Calculated properties

ordered In0.5Al0.5N (Pna2_1) was studied in DFT (r2SCAN), where its atomic volume equals 12.7 Å3/atom.

Within PBE+D3(BJ), AuBiTe2 (P3m1) is found to have an atomic volume of 32.6 Å3/atom.

HgZnS2 (P63mc) (at 3 GPa) was studied in Stillinger-Weber (force field), where its atomic volume equals 21.6 Å3/atom.

Within MACE-MPA-0 (machine-learned potential), BaSrRu2O6 (Fm-3m) is found to have an atomic volume of 13.0 Å3/atom.

Within optB88-vdW, ordered NaBr0.75Cl0.25 (Pm-3m) ((001) in-plane biaxial strain of -1%) is found to have an atomic volume of 25.3 Å3/atom.

Pb2NbSnO6 (P4/mmm) (under an applied pressure of 2.5 GPa) was studied in MACE-MPA-0 (machine-learned potential), where its atomic volume equals 13.8 Å3/atom.

Within PET-OMAD-S (machine-learned potential), BaAg2ZrTe4 (Cmm2) ([010] axis strained uniaxially by +1%) is found to have an atomic volume of 33.3 Å3/atom.

NaYAsBr (R3m) ((0001) in-plane biaxial strain of -1%) was studied in DFT-LDA, where its atomic volume equals 25.0 Å3/atom.

cobalt monoboride (Pnma) ([100] axis strained uniaxially by -1%) was studied in DFT (PBEsol), where its atomic volume equals 7.5 Å3/atom. As measured, unstrained CoB (Pnma) has a volume of 7.86 Å³/atom (diffraction).

Within DFT (PBE), lead titanate (Amm2) ((001) in-plane biaxial strain of +1.5%) is found to have an atomic volume of 13.3 Å3/atom. In the lab, unstrained PbTiO3 (P4mm) shows a volume of 12.66 Å³/atom (90 K, diffraction).

Sb3AlAs4 (Pmm2) was studied in DFT (PBEsol), where its atomic volume equals 23.6 Å3/atom.

Within DFT (r2SCAN), thallium carbonate (C2/m) is found to have an atomic volume of 17.3 Å3/atom.

Within DFT (PBEsol), Ga2AlN3 (P3m1) (-0.75% biaxial strain in the (0001) plane) is found to have an atomic volume of 10.9 Å3/atom.

Pb2TiNbO6 (P4/mmm) was studied in DFT (PBE), where its atomic volume equals 13.1 Å3/atom.

ordered In0.5Ga0.5Te (I222) ((001) in-plane biaxial strain of +0.8%) was studied in MACE-MPA-0 (machine-learned potential), where its atomic volume equals 31.5 Å3/atom.

K3RbSeTe4 (Imm2) ((001) in-plane biaxial strain of -1%) was studied in PET-OMat-S (machine-learned potential), where its atomic volume equals 43.4 Å3/atom.

Ba2NbTiO6 (P4/mmm) was studied in DFT (PBEsol), where its atomic volume equals 13.1 Å3/atom.

Within DFT (PBEsol), NiCoSi2 (P4/mmm) is found to have an atomic volume of 10.7 Å3/atom.

Within LAK, ordered TiGe0.5Si0.5O4 (C2/m) is found to have an atomic volume of 9.7 Å3/atom.

Li2TaNbO6 (Amm2) (+4.5% biaxial strain in the (100) plane) was studied in DFT (PBE), where its atomic volume equals 15.4 Å3/atom.

Within RPBE, PbMgSSe (R3m) (under an applied pressure of 2 GPa) is found to have an atomic volume of 28.5 Å3/atom.

SeS2 (C2) (P1 order with 67% unlike pairs) was studied in DFT-LDA, where its atomic volume equals 21.4 Å3/atom.

InGa3Al2N6 (R3) ((0001) in-plane biaxial strain of -3%) was studied in PET-OMAD-S (machine-learned potential), where its atomic volume equals 11.2 Å3/atom.

ordered Pb2AlTa0.5Nb0.5O6 (I4/mmm) was studied in DFT (PBE), where its atomic volume equals 12.5 Å3/atom.